Crystal	Symmetry	Case	Theory	Remark	Result	experimental value
wurtzite AlP	No. 186	neutral interstitial phosphorus (P_{i}), 36-atom simulation cell	PBEsol	-	maximum host-atom displacement Δr_max 1.229 Å	-
Ti2SnGeO8	No. 2	-	PBE	doubtful: it includes the strain energy of another functional's geometry	energy of mixing ΔE_mix (reference states: Sn3GeO8 and Ti3GeO8, both in space group C2/m) 26.02 meV/atom	-
rutile GeO2	P42/mnm	(100) surface, 13.3 Å film	PBE+D3(BJ)	doubtful: it includes the strain energy of another functional's geometry	E_surf 1.15 J/m²	-
orthorhombic IrSi	-	(100) surface plane, 5.5 Å thin film	rev-vdW-DF2	doubtful: it includes the strain energy of another functional's geometry	E_surf 2.85 J/m²	-
beta-SiC	-	(110) surface plane, film thickness: 18.6 Å, termination: H	LDA	-	CBM depth below vacuum 3.65 eV	-
SrHfO3	Pnma	(100) surface, 11.6 Å film	PBEsol	-	calculated bandgap energy 3.74 eV	SrHfO3 (Pnma): band gap 6.1 eV (film, spectroscopic ellipsometry)
HfTa2NbC4	No. 65	neutral hafnium vacancy (V_{Hf}), 32-atom simulation cell	revPBE	-	density of states N(E) averaged over approximately E_F ± 0.4 eV 0.272 states/eV per atom	-
spinel Co3S4	-	-	vdW-DF-cx	-	density of states N(E) averaged over approximately E_F ± 0.4 eV 0.652 states/eV per atom	-
Li2TaNbO6	No. 146	tungsten dopant on a niobium site (W_{Nb}), 1-in-4 replacement	PBEsol	doubtful	substitution energy E_sub 2.75 eV	-
Cd8Zn4SeS7Te4	No. 1	-	r2SCAN	-	energy of mixing ΔE_mix (reference states: Cd2ZnSe2Te and Cd2ZnS2Te, both in space group Cm) -3.411 meV/atom	-
Al3PAs2	No. 119	(100) surface plane, 8.0 Å thin film	revPBE	-	CBM depth below vacuum 4.12 eV	-
Sn2NBr	No. 31	free-standing 2D crystal, 1-layer slab	PBE+D3(BJ)	-	CBM depth below vacuum 4.79 eV	-
In2GaP2Sb	No. 156	(11-20) surface plane, 6.4 Å thin film	HSE06	-	ionisation energy 5.40 eV	-
ordered In0.5Ga0.5Sb	No. 156	(11-20) surface plane, 4.4 Å thin film	HSE06	-	ionisation energy 5.45 eV	-
WZ AlAs	-	(11-20) surface plane, 8.1 Å thin film	PBE0@PBE	-	calculated minimum vertical band gap 3.056 eV	bulk AlAs (zincblende, F-43m): smallest direct gap 2.95 eV (300 K)
SnSSe	No. 186	free-standing 2D crystal, 1-layer slab	LDA	-	energy of cleavage 0.20 J/m²	-
ordered Cd0.5Zn0.5Se	No. 8	(010) surface plane, 6.2 Å thin film	LDA	doubtful: it includes the strain energy of another functional's geometry	E_surf 0.51 J/m²	-
GeSb2STe3	No. 160	arsenic dopant on an antimony site (As_{Sb}) (next to 6 Te), 1-in-8 replacement	rev-vdW-DF2	-	substitution energy E_sub 0.26 eV	-
InAlN2	P3m1	neutral In vacancy, 36-atom cell	HSE06	doubtful	calculated width of the largest electronic gap close to E_F 0.746 eV	Al0.5In0.5N (alloy, wurtzite, P63mc): optical gap 2.56 eV (film, sputtered on sapphire, degenerate n-type 10^20-10^21 cm-3, Burstein-Moss shifted)
zinc-blende Si0.5Ge0.5	-	(110) surface plane, film thickness: 7.8 Å, termination: H	PBE0@PBE	-	CBM depth below vacuum 2.76 eV	-
HfSnTe3S	Pm	-	r2SCAN+D3(BJ)	-	mean separation ⟨d⟩ between sulfur and its 3 closest neighbors 2.733 Å; mean separation ⟨d⟩ between tellurium and its 3 closest neighbors 2.922 Å	-
ordered AlP0.4As0.6	No. 119	-	SCAN	doubtful: it includes the strain energy of another functional's geometry	E_f -0.65 eV per atom	-
rock-salt NaCl	Fm-3m	-	CHGNet 0.3.0 (machine-learned potential)	-	mean atomic volume 23.1 Å^3/atom	volume 22.43 Å³/atom (diffraction)
SrHBr	P4/nmm	neutral Br interstitial, 24-atom cell, from the pure elements	PBEsol	doubtful: a label or description may not fit the structure that was computed	energy of formation 0.86 eV	-
vacancy-ordered double perovskite Rb2SnCl6	-	neutral tin vacancy (V_{Sn}), 36-atom simulation cell	PBE+D3(BJ)	doubtful: the run may have ended in a false, metastable or unconverged electronic or spin state	calculated width of the largest electronic gap close to E_F 0.944 eV; calculated HOMO-LUMO gap 0.877 eV	undoped Rb2SnCl6 (Fm-3m): optical gap 4.42 eV (powder, diffuse reflectance)
wolframite InTaO4	No. 13	(010) surface plane, 17.4 Å thin film	PBEsol	-	CBM depth below vacuum 3.90 eV	-
SrAg2Si2	I4/mmm	(100) surface, 6.6 Å film	vdW-DF-C09	doubtful	density of states N(E) averaged over approximately E_F ± 0.2 eV 0.353 states/eV per atom	-
W2B	I4/mcm	under -2% of biaxial strain in the (001) plane	TPSS	-	density of states N(E) averaged over approximately E_F ± 0.4 eV 0.527 states/eV per atom	-
Pb2Bi2Fe2ZrTiO12	C2	-	PBEsol	not the ground state; doubtful	direction-averaged hole mass m_h (harmonic mean) 2.127 m_0	-
In2GeSiO7	No. 8	neutral indium vacancy (V_{In}), supercell size: 33 atoms, reference: pure elements	revPBE	doubtful: it includes the strain energy of another functional's geometry	energy of formation 8.72 eV	-
PbSiGe6	Amm2	-	PBEsol	-	mean atomic volume 24.8 Å^3/atom	-
AlBN2	No. 156	(11-20) surface plane, 4.3 Å thin film	PBE	-	calculated bandgap energy 1.85 eV	-